When TaWSi4 (space group #12) is calculated with SCAN, the DOS within ~0.4 eV of EF is 0.232 states/eV per atom.
When the (110) face of delta-TiN (10.4 Å thin film) is calculated with PBE (remark: doubtful: it includes the strain energy of another functional's geometry), the surface energy γ is 2.66 J/m².
When Pb_{Sb} (site 2 of 2) in a sheet of GeSb2Te4 (12.5% Pb doping) is calculated with PBEsol (remark: doubtful), the total spin magnetic moment of the cell is 0.437 μ_B and the largest atomic spin magnetic moment is 0.034 μ_B.
When TlCl (space group Cmcm) (under -0.5% of biaxial strain in the (100) plane) is calculated with PBEsol, the lattice parameter a is 4.214 Å, the cell length b is 11.82 Å and the unit-cell edge length c is 4.640 Å.
We ran LDA on N_{i}⁰ in willemite-II Si3N4 (Si-rich limit, 28-atom supercell) (remark: doubtful: it includes the strain energy of another functional's geometry) and found that its ΔEf is 6.56 eV.
When LiScTe4 (space group P21/c) is calculated with PBE, the computed HOMO-LUMO gap is 0.000 eV.
We ran r²SCAN on the (111) face of CuRu3 (space group #221) (6.5 Å thin film) (remark: doubtful) and found that its work function is 5.02 eV.
When Pb_{Si}⁰ (next to 3 Ge and 1 Pb) in SnPb2Si3Ge6 (space group #157) (36 atoms per supercell) is calculated with LDA, the computed HOMO-LUMO gap is 0.000 eV.
When Al2Fe2Co (space group #12) is calculated with PBE (remark: doubtful: the cell and its end members may not have kept one structure), the ΔE_mix vs. I4/m Fe4Co and I4/m Al4Co is -136.0 meV per atom.
We ran PBE on Zr_{Sc} in ScTaO4 (space group #30) (on 1 of 4 sublattice sites) and found that its computed largest gap near EF is 3.321 eV and its computed HOMO-LUMO gap is 0.000 eV.
When β-brass (CuZn) is calculated with PBEsol, the DOS within ~0.4 eV of EF is 0.253 states/eV per atom.
We ran r²SCAN on Pd6Si2Ge (space group #174) (remark: doubtful: it includes the strain energy of another functional's geometry) and found that its ΔE_mix vs. P-62m Pd2Si and P-62m Pd2Ge is -16.14 meV per atom.
In the lab, VO2 (P21/c) shows a work function of 4.81 eV. We ran PBE on the (100) surface of rutile VO2 (space group P42/mnm) (4.6 Å film) and found that its work function is 5.53 eV.
We ran MACE-MPA-0+D3(BJ) (machine-learned potential) on Ga_{Al} (site 1 of 5) in InAl5P6 (space group #1) (on 1 of 10 sublattice sites) and found that its substitution energy is 0.39 eV.
When As_{S} (next to 2 Mo and 1 Re) in MoReS2Te2 (space group #44) (12.5% As doping) is calculated with PBE, the lattice parameter a is 7.069 Å, the cell length b is 7.385 Å, the unit-cell edge length c is 10.32 Å, the mean dopant–neighbour distance over the 3 closest atoms is 2.504 Å and the lattice volume change on a per-atom basis is 0.234 %.
When the (110) surface of MoSi2-type FeAl2 (space group I4/mmm) (6.3 Å film) is calculated with LDA (remark: doubtful: it includes the strain energy of another functional's geometry), the surface energy γ is 2.20 J/m².
We ran SevenNet-l3i5 (machine-learned potential) on Cs4Ag3AuO4 (space group #42) and found that its polycrystalline transverse sound velocity is 1.265 km/s and its Debye characteristic temperature from elastic data is 138.0 K.
When Co_{Mn}⁰ in CaMnCoP2 (space group #119) (25-atom host supercell, chemical potentials taken from the elemental phases) is calculated with MS2 (remark: doubtful: it includes the strain energy of another functional's geometry), the ΔEf is -0.26 eV.
When Ga2TeSe (space group P3m1) is calculated with PBE+D3(BJ), the bulk elastic modulus is 29 GPa.
When the (100) face of Pb2SnSe3 (space group #71) (8.5 Å thin film) is calculated with r²SCAN, the electron affinity (EA) is 3.45 eV.
When AlGaP2 (space group #115) is calculated with PBE (remark: doubtful: it includes the strain energy of another functional's geometry), the ΔE_mix vs. F-43m AlP and F-43m GaP is 2.269 meV per atom.
We ran MACE-MPA-0+D3(BJ) (machine-learned potential) on V_{Si}⁰ (site 2 of 4) in SnSi4C5 (space group #156) (30-atom host supercell, chemical potentials taken from the elemental phases) and found that its ΔEf is 5.75 eV.
When Na3Sc3Ag6AsP5 (space group #143) is calculated with PET-MAD-S 1.6 (machine-learned potential), the polycrystalline transverse sound velocity is 2.570 km/s and the Debye characteristic temperature from elastic data is 322.1 K.
When AgF (Fm-3m) is measured, the volume is 14.89 Å³/atom (diffraction). When rock-salt AgF (space group #225) is calculated with PET-MAD-S 1.6 (machine-learned potential), the volume per atom is 14.9 Å³/atom.
In experiments on Te (P3121), the electron affinity is 4.6 eV. When the (10-11) surface of trigonal Te (space group P3121) (9.5 Å film) is calculated with r²SCAN, the electron affinity (EA) is 4.47 eV.
We ran SevenNet-l3i5 (machine-learned potential) on Sc2TaNbO8 (space group #3) and found that its volume per atom is 12.0 Å³/atom.
We ran PBEsol on Te_{S}⁰ in a sheet of WHfSTe3 (36 atoms per supercell) and found that its computed HOMO-LUMO gap is 0.000 eV.
We ran PET-MAD-S 1.6 (machine-learned potential) on La3ThZn2 (space group #42) (remark: doubtful: it relaxed to a cell whose proportions differ from the given one's by over 8%) and found that its bulk elastic modulus is 33 GPa.
When the (11-20) surface of Al5P2As3 (space group R3m) (6.0 Å film) is calculated with r²SCAN, the VBM depth below vacuum is 5.64 eV.
As measured, bulk Ca2FeO3Cl (P4/nmm) has a band gap of 2.19 eV (ellipsometry). When a nanosheet of Ca2FeO3Cl (space group #129) (2L) is calculated with optB88-vdW, the computed bandgap is 0.00 eV.
We ran PBEsol on V_{W}⁰ in HfWC (space group #156) (27-atom host supercell, chemical potentials taken from the elemental phases) and found that its ΔEf is 4.29 eV.
We ran HSE06@PBE on the (11-20) face of high-pressure rhombohedral KO3Cl (8.6 Å thin film) and found that its electron affinity (EA) is 0.81 eV.